DFT results

MnFeCo2Ni4 (space group Pmm2)
functional: MEAM (force field)
average volume per atom: 11 Å^3/atom

AlBN2 (space group P-6m2)
functional: DFT (LDA)
average volume per atom: 12 Å^3/atom

ordered IrPdGe0.5Si0.5 (space group P3m1), constrained to the Ir2Ni2GeSi lattice
functional: DFT-PBE
nearest-neighbor distance averaged over all atoms: 2.446 Å
mean distance between the Pd site and its first-shell neighbors: 2.680 Å

Ca3Mn2O8 (space group R-3m)
functional: PBEsol+U
hole effective mass (harmonic mean over directions): 1.845 m_e
highest spin magnetic moment among all atomic sites: 1.863 μB

4H-silicon carbide, initial space group P63mc
functional: GFN1-xTB (tight binding)
E − E(P3m1): 3.31 meV/atom

AsFeO3 (space group R3m), under +6.75% shear between [1-100] and [0001]
functional: DFT-PBE
hole effective mass (harmonic mean over directions): 1.306 m_e
highest spin magnetic moment among all atomic sites: 3.756 μB
E_strain: 1.863 meV/atom
stress in shear: 0.726 GPa

LiPtF6 (space group R-3), +1.5% biaxial strain in the (0001) plane, other dimensions held
functional: DFT-PBE
electronic DOS in a window of about ±0.2 eV centered on the Fermi energy: 0.996 states/eV per atom
E_strain: 1.047 meV/atom
mean in-plane stress (negative in compression): 0.596 GPa

ordered Hg0.8Zn0.2Te (space group I-4m2), +1.5% equibiaxial strain in (110)
functional: Stillinger-Weber (force field)
E_strain: 2.258 meV/atom
mean in-plane stress (negative in compression): 0.739 GPa

SnMgO2 (space group P4mm), P = 4 GPa
functional: DFT (LDA)
average volume per atom: 15 Å^3/atom

Li2SrHfGe2 (space group P-62m), -1.2% strain applied along the [11-20] axis
functional: DFT-PBE
remark: doubtful: the cell may not be fully relaxed
shortest Li nearest-neighbour distance: 2.628 Å

InBAl2N4 (space group Pm)
functional: DFT-PBE
conduction-band effective mass: 0.27 m_e

SnCdO2 (space group P4mm)
functional: PBE+D3(BJ)
lowest Γ-point phonon frequency excluding acoustic modes (imaginary reported as negative): 111.2 cm-1

BaPbZr2O6 (space group Amm2), P = 3 GPa
functional: DFT-PBEsol
remark: doubtful
hole effective mass (harmonic mean over directions): 1.602 m_e

Ca2SnTeO6 (space group C2/m)
functional: DFT-PBE
calculated Eg^dir: 1.941 eV

ordered Ge0.5Si0.5O2 (space group Cmmm)
functional: PET-MAD-S 1.6 (machine-learned potential)
average volume per atom: 9 Å^3/atom

alpha-Sn (space group Fd-3m)
functional: DFT-PBEsol
remark: without LO-TO splitting
ω_max(Γ): 183 cm-1
lab value: Sn (alpha-Sn, diamond structure, Fd-3m): highest zone-centre phonon = 197 cm⁻¹ (film, Raman spectroscopy)

spinel cadmium indate
functional: DFT (LDA)
calculated Eg^dir: 1.066 eV

Cu3In3N2Bi2 (space group P4mm)
functional: vdW-DF-cx
calculated Eg: 0.0 eV

HfSnS4 (space group P-3m1)
functional: DFT (LDA)
hole effective mass (harmonic mean over directions): 0.666 m_e

Ti2PtPdSi4 (space group Pm)
functional: r2SCAN+rVV10
electronic DOS in a window of about ±0.2 eV centered on the Fermi energy: 0.381 states/eV per atom

Sr2TiN2Br2 (space group I4/mmm), +1.6% strain applied along the [001] axis
functional: PET-OMAD-S (machine-learned potential)
average volume per atom: 20 Å^3/atom

Si3GeSn2 (space group Imm2), +2% strain along [010], no Poisson relaxation
functional: DFT-PBEsol
E_strain: 3.718 meV/atom
stress along the uniaxial loading direction (positive for tension): 2.470 GPa

Ag6SnBi (space group Pmm2)
functional: DFT-PBE
average volume per atom: 20 Å^3/atom

ordered K0.5Rb0.5YCdAs2 (space group Cm), +3% biaxial (001) strain at constant perpendicular cell length
functional: DFT-PBEsol
conduction-band effective mass: 0.23 m_e